Formula  Space group  Theory  Mean atomic volume [Å³ per atom]  expt.
scandium titanium silicide (Sc₂Ti₃Si₄)  P2₁/c, No. 14  r2SCAN meta-GGA  16  -
ScTiRu2  Fm-3m  r2SCAN meta-GGA  15  -
scandium zirconium sulfide (Sc₆ZrS₈)  Fm3̄m, No. 225  r2SCAN meta-GGA  19  -
scandium aluminum oxide (ScAlO₃)  P6₃cm, No. 185  HSE06 hybrid DFT  10  ScAlO3 (Pnma): volume 9.30 Å³/atom (293 K, diffraction)